Measurements on AgF2 (Pbca) find a volume of 13.59 Å³/atom (diffraction). r2SCANh predicts that alpha-AgF2 [Pbca] has a V/N of 13.9 Å³ per atom.
r2SCAN+rVV10 predicts that MgZn2As2 [P-3m1] has a V/N of 18.8 Å³ per atom.